{"compound": "AsGa", "method": "PBEsol", "Hill shear modulus [GPa]": 43.27, "Young's modulus E in the Hill approximation [GPa]": 107.6, "single-crystal elastic constant C11 [GPa]": 109.8, "single-crystal elastic constant C12 [GPa]": 49.69, "single-crystal elastic constant C44 [GPa]": 55.21, "measured": "shear modulus = 46.6 GPa, Young's modulus = 117 GPa, C11 = 118 GPa (zincblende), C12 = 53.72 GPa (zincblende, single crystal, 298 K, adiabatic), C44 = 59.4 GPa (at room temperature, on a single crystal)"}
{"compound": "Ruddlesden-Popper O4Sr2Ti", "method": "WC", "cell volume per atom [Å³/atom]": 13.5, "measured": "volume = 13.58 Å³/atom (diffraction)"}
{"compound": "CuIr", "space_group": "No. 123", "method": "PBEsol", "single-crystal elastic constant C44 [GPa]": 115.0, "isotropically averaged Drude plasma energy [eV]": 7.537, "ωp (basal plane) [eV]": 8.099, "c-axis Drude plasma frequency [eV]": 6.262, "product of resistivity and electron mean free path, averaged over directions [10⁻¹⁶ Ω m²]": 4.365, "bulk resistivity × MFP, basal plane [10⁻¹⁶ Ω m²]": 4.026}
{"compound": "Bi2Ni2ScY", "space_group": "No. 115", "method": "PBEsol", "Hill shear modulus [GPa]": 56.81, "Young's modulus E in the Hill approximation [GPa]": 141.9, "maximum phonon frequency at Γ (simulation cell) [1/cm]": 213.2, "energy of mixing ΔE_mix (reference states: YNiBi and ScNiBi, both in space group F-43m) [meV per atom]": 13.68, "Poisson's ratio (Hill)": 0.249, "longitudinal sound velocity vl (polycrystalline) [km/s]": 4.357}
{"compound": "Au2Bi", "space_group": "No. 227", "system": "at 4 GPa", "method": "PET-OMAD-S (machine-learned potential)", "remark": "without LO-TO splitting", "maximum zone-center phonon frequency (no LO-TO splitting) [1/cm]": 204}
{"compound": "β-cristobalite O2Si", "space_group": "No. 122", "system": "at 4 GPa", "method": "PBEsol", "lowest optical phonon frequency at Γ (imaginary shown as negative) [1/cm]": 186.0, "average lattice thermal conductivity at 300 K [W/(m K)]": 22.37, "phonon thermal conductivity perpendicular to the c-axis at 300 K [W/(m K)]": 23.43, "lattice thermal conductivity κL along c at 300 K [W/(m K)]": 20.24, "isotropic average of the lattice thermal conductivity tensor at 300 K in the absence of isotopic disorder [W/(m K)]": 22.43, "measured": "O2Si (P3221) at ambient pressure: thermal conductivity = 10.4 W/(m K) (along c, 300 K, TPRC recommended value from measurements); O2Si (amorphous, fused quartz glass) at ambient pressure: thermal conductivity = 1.4 W/(m K); O2Si (quartz, P3121) at ambient pressure: thermal conductivity = 7.24 W/(m K) (single crystal, in the basal plane, 273 K)"}
{"compound": "TaW2", "space_group": "No. 139", "method": "r2SCAN", "cell volume per atom [Å³/atom]": 16.5}
{"compound": "AlB2-type B2Zr", "system": "+0.5% biaxial strain in the (10-10) plane", "method": "optB86b-vdW", "cell volume per atom [Å³/atom]": 10.3, "measured": "unstrained B2Zr (P6/mmm): volume = 10.18 Å³/atom (diffraction)"}